Calculated properties

Task: estimate the an optimally tuned hybrid with spin-orbit coupling result for orthorhombic Zn₂NF (Pna2₁).
Answer: calculated band gap 2.97 eV
As measured, Zn2NF (phase not stated) has a band gap of 2.8 eV.

Q: What does DD-r²SCANH with spin-orbit coupling give for orthorhombic CuKRbP (Pbcm)?
A: The calculated band gap is 2.35 eV.

Q: What does HSE give for Ca4Bi2Se (Pbam)?
A: The calculated band gap is 1.00 eV.

Task: estimate the DD-r²SCANH with spin-orbit coupling result for monoclinic IrCoCl₆ (C2/c).
Answer: calculated band gap 2.68 eV

Task: estimate the HSE result for NaLuO2 (P63/mmc).
Answer: calculated band gap 5.29 eV

Task: estimate the HSE result for BaCuSb (P63/mmc).
Answer: calculated band gap 0.15 eV

Q: What does HSE give for tetragonal AlTl₃Se₄ (I-42m)?
A: The calculated band gap is 1.20 eV.

Q: What does HSE give for SrBiS2F (P4/nmm)?
A: The calculated band gap is 1.22 eV.
Experiment gives it an optical gap of 1.07 eV (at an unstated temperature, by optical absorption, on a powder).

Q: What does HSE give for triclinic Be₈Na₅RbO₁₁ (P-1)?
A: The calculated band gap is 5.54 eV.

Task: estimate the HSE result for monoclinic ScCs₃Br₆ (C2/c).
Answer: calculated band gap 4.65 eV

Task: estimate the r²SCAN result for tetragonal Os₂BaSi₂ (I4/mmm).
Answer: calculated band gap 0.00 eV

Task: estimate the r²SCAN result for tetragonal Ir₂NaB₂ (I4/mmm).
Answer: calculated band gap 0.00 eV

Task: estimate the HSE result for orthorhombic LiGe₂N₃ (Cmc2₁).
Answer: calculated band gap 4.38 eV
Experimentally, it has a band gap of 4.16 eV.

Task: estimate the evGW0 result for chalcopyrite CdSiAs2 (I-42d).
Answer: calculated band gap 1.55 eV
In experiments on CdSiAs2 (I-42d), the band gap is 1.55 eV.

Task: estimate the HSE result for Cs3CaSnCl7 (I4mm).
Answer: calculated band gap 1.98 eV

Task: estimate the r²SCAN result for monoclinic TmNdSiO₅ (P2₁/c) (remark: 4f levels left out).
Answer: calculated band gap 4.83 eV